DFT results

Within PET-OMat-S (machine-learned potential), monoclinic Au$_{2}$CoCuPd$_{2}$ in Pm, No. 6 is found to have a volume of 15.1 Å³ per atom. Within WC, tetragonal CMg$_{2}$Na$_{2}$S in P4mm, No. 99 is found to have a volume of 18.4 Å³ per atom. rhombohedral Mg$_{4}$Se$_{3}$Te in R3m, No. 160 (-1% biaxial strain parallel to (0001)) was studied in DFT-PBE, where its volume equals 28.3 Å³ per atom. hexagonal Ge$_{3}$Ni$_{8}$Si in P$\bar{6}$m2, No. 187 was studied in DFT-r2SCAN, where its volume equals 11.3 Å³ per atom. monoclinic Ge$_{2}$Se$_{3}$Sn in C2/m, No. 12 (+1.5% biaxial strain parallel to (010)) was studied in MACE-MPA-0 (machine-learned potential), where its volume equals 24.6 Å³ per atom. Within DFT-PBEsol, pyrochlore Mn$_{2}$O$_{7}$Y$_{2}$ (ferromagnetic (001) sheets with alternating magnetization) is found to have a volume of 10.9 Å³ per atom. Experimentally, Mn2O7Y2 (Fd-3m) has a volume of 11.06 Å³/atom (298 K, diffraction). trigonal Hf$_{2}$O$_{6}$Zr in P$\bar{3}$m1, No. 164 was studied in DFT-PBEsol, where its volume equals 10.6 Å³ per atom. monoclinic Hg$_{5}$MgO$_{6}$ in Cm, No. 8 was studied in DFT-PBE, where its volume equals 17.4 Å³ per atom. Within DFT-r2SCAN, monoclinic MoW$_{7}$ in C2/m, No. 12 is found to have a volume of 15.7 Å³ per atom. monoclinic CuP$_{2}$ (copper diphosphide) in P2$_{1}$/c, No. 14 was studied in DFT-PBEsol, where its volume equals 15.6 Å³ per atom. When it is measured, the volume is 16.14 Å³/atom (diffraction). Within DFT-PBEsol, Li2TaNbO6 in R3 is found to have a volume of 10.5 Å³ per atom. orthorhombic Si$_{2}$SrZr in Amm2, No. 38 (+0.5% biaxial strain parallel to (001)) was studied in DFT-PBEsol, where its volume equals 21.9 Å³ per atom. Within DFT-PBE, tetrarooseveltite (bismuth arsenate) (+1% biaxial strain parallel to (001)) is found to have a volume of 13.3 Å³ per atom. Measurements on unstrained BiAsO4 (I41/a) find a volume of 12.58 Å³/atom (diffraction). Within rev-vdW-DF2, InB3N4 in Pmm2 is found to have a volume of 11.4 Å³ per atom. orthorhombic BaSrTi$_{2}$O$_{6}$ (BST50) in Amm2, No. 38 was studied in MACE-MPA-0 (machine-learned potential), where its volume equals 12.9 Å³ per atom. Within SevenNet-l3i5 (machine-learned potential), tetragonal NbHfSr2O6 in P4/mmm is found to have a volume of 14.0 Å³ per atom.